According to DFT-LDA, CdMgSSe in P3m1 (+1% uniaxial strain along [1-100]) has a reciprocal of the direction-averaged inverse hole effective mass of 0.380 m_0, an elastic strain energy of 0.350 meV/atom and an applied uniaxial stress (σ > 0 for tension) of 0.460 GPa. At the PET-OMat-S (machine-learned potential) level, K2NaWF6 in Fm-3m, No. 225 shows a bulk modulus of 39 GPa. At the DFT (PBEsol) level, Ca2TiNbO6 in P4/mmm, No. 123 shows a density of states within about 0.2 eV of the Fermi energy of 0.194 states/eV per atom. When MgSe (zinc blende, F-43m) is measured, the band gap is 4.05 eV (300 K). At the DFT (PBEsol) level, wurtzite MgSe shows a calculated E_g^dir of 2.523 eV. At the DFT (PBEsol) level, Au2InSb in P2_1/m, No. 11 shows a calculated band gap of 0.00 eV. Experiment gives unstrained C (R-3m) a volume of 8.74 Å³/atom (diffraction). At the rev-vdW-DF2 level, 3R graphite (C) (-0.75% biaxial strain in the (0001) plane) shows a volume of 8.6 Å3/atom. When GaN (F-43m) is measured, the band gap is 3.3 eV (zincblende, 0 K). At the DFT (PBE) level, zinc-blende GaN in F-43m shows a calculated E_g^dir of 1.573 eV. At the DFT (PBEsol) level, SnTiO4 in P6_3, No. 173 shows a crystallographic density D_x of 2.573 g/cm^3, an average nearest-neighbor distance of 1.820 Å, a lattice constant a of 5.875 Å, a c-axis length of 9.955 Å and an average nearest-neighbor distance at the 4-coordinate Sn site of 1.934 Å. According to DFT (PBE), Sm2TiAlO6 in P4/mmm (at 1.5 GPa) has a net magnetic moment μ of 1.10 μB per atom. According to Stillinger-Weber (force field), ordered Cd0.75Hg0.25Te in P-43m, No. 215 has a volume of 33.9 Å3/atom. According to DFT (PBEsol), Sc2PBr in P4/mmm, No. 123 (at 4 GPa) has a ΔV/V_0 of -4.048 %. According to PW91, a sheet of WTe2 has an ionization potential of 4.77 eV. At the MACE-MPA-0 (machine-learned potential) level, Pt8GeSi7 in Cm (remark: without LO-TO splitting) shows a highest Γ-point phonon frequency of 371 cm^-1. At the hybrid DFT (HSE06) level, a sheet of SnGeRhVTe6 (+1.2% biaxial strain in its plane) shows a largest atomic spin magnetic moment of 2.007 μB. According to PBEsol+D3(BJ), Cd2SSe in P3m1 (remark: doubtful: it includes the strain energy of another functional's geometry) has a heat of formation of -0.53 eV per atom. According to HSE06@PBE, K4PbI6 in Pbam (+2% uniaxial strain along [001]) has a calculated E_g^dir of 3.815 eV. According to DFT-LDA, RuVO4 in Cmmm, No. 65 (-1% biaxial strain in the (001) plane) has a density of states within about 0.2 eV of the Fermi energy of 0.607 states/eV per atom. At the DFT (PBE) level, A-type Y2O3 (+1% biaxial strain in the (0001) plane) shows a reciprocal of the direction-averaged inverse hole effective mass of 0.929 m_0, an elastic strain energy of 2.323 meV/atom and an average in-plane normal stress (+ tensile, − compressive) of 2.675 GPa. At the DFT (PBE) level, BiSmCuO4 in I4mm, No. 107 shows a crystallographic density D_x of 8.256 g/cm^3, an average nearest-neighbor distance of 2.166 Å, a lattice constant a of 3.934 Å, a c-axis length of 12.65 Å and an average nearest-neighbor distance at the 4-coordinate Bi site of 2.275 Å. According to PW91, C3Si5 in P3m1, No. 156 has a density of states within about 0.2 eV of the Fermi energy of 0.249 states/eV per atom. According to RPBE, HfGeO4 in I41/a (-1.5% uniaxial strain along [100]) has a reciprocal of the direction-averaged inverse hole effective mass of 1.361 m_0. At the PET-OMAD-S (machine-learned potential) level, Ti2P4Se in P-6m2 shows a volume of 22.0 Å3/atom. At the DFT (PBE) level, ordered Hf0.5Ti0.5O2 in I-4m2, No. 119 shows a volume of 13.0 Å3/atom. According to DFT (PBEsol), ordered Si0.5Ge0.5 in P6_3/mmc, No. 194 has an average Fermi velocity of 11.71 10⁵ m/s.